Simulation summary

Task: estimate the BEEF-vdW result for a neutral indium monovacancy (VIn) (site 2 of 2) in intermetallic Au15AgIn4 (P4/mmm) (40-atom supercell, elemental reference states) (remark: doubtful: it includes the strain energy of another functional's geometry).
Answer: formation energy 0.1 eV

Measurements on MgCr2O4 (Cmcm) find a = 2.851, b = 9.489, c = 9.679 Å (powder, X-ray diffraction, on the paper's own axes).
Q: What does HSE06 give for CaTi2O4-type MgCr2O4 (remark: not the ground state)?
A: The lattice constant a is 2.869 Å, the lattice constant b is 9.476 Å and the lattice constant c is 9.651 Å.

Task: estimate the LAK result for CuSiO3 (Pmma) (remark: not the ground state).
Answer: largest spin moment on one atom 0.720 μB

Task: estimate the PET-OMAD-S (machine-learned potential) result for Ca4BiTe2Br (I4/mmm).
Answer: lowest optical phonon at the zone centre (negative if imaginary) 48.06 cm⁻¹

Q: What does PBEsol give for Sc4TiO4Se4 (C2/m)?
A: The elastic Debye temperature is 389.4 K.

Q: What does r2SCAN give for Sr substituting for Ba (6-fold site) in Ba3Mg2As4 (C2/m) (1 in 12)?
A: The lattice constant a is 17.11 Å, the lattice constant b is 4.590 Å, the lattice constant c is 7.283 Å, the mean distance from the doped site to its 6 nearest neighbours is 3.283 Å and the change in volume per atom is -0.960 %.

Q: What does PBEsol+DMFT give for the (11-20) face of niobium zinc tin carbide (Nb4ZnSnC2) (P-6m2) (thickness t = 4.8 Å)?
A: The largest lasting moment of a d shell in the paramagnet is 0.112 μB, the largest instantaneous moment of a d shell is 1.708 μB and the mass enhancement of the quasiparticles is 1.092.

Task: estimate the PBEsol result for PtNi2PdGe2Si2 (I4mm).
Answer: volume 14 Å³ per atom

Task: estimate the CAM-B3LYP result for Ti substituting for Cd in wurtzite CdS (P63mc) (12.5% Ti).
Answer: calculated gap between filled and empty levels 3.461 eV, net spin moment of the cell 1.999 μB and largest spin moment on one atom 1.618 μB

Task: estimate the PBEsol+D3 result for S substituting for Br (2-fold site) in CsBr3 (R-3m) (1 in 24).
Answer: net spin moment of the cell 1 μB and largest spin moment on one atom 0.664 μB

Task: estimate the vdW-DF-cx result for potassium tantalum niobium oxide (K2TaNbO6) (Fm-3m).
Answer: shear modulus (Hill average) 122.1 GPa, Young's modulus (Hill average) 302.3 GPa, energy of mixing from KTaO3 and KNbO3 in the Pm-3m structure 0.529 meV/atom, Poisson's ratio (Hill average) 0.238, longitudinal speed of sound in a polycrystal 7.854 km/s and transverse speed of sound in a polycrystal 4.605 km/s

Task: estimate the LDA result for a freestanding sheet of orthorhombic GeS (layer count 2).
Answer: cleavage energy 0.6 J/m²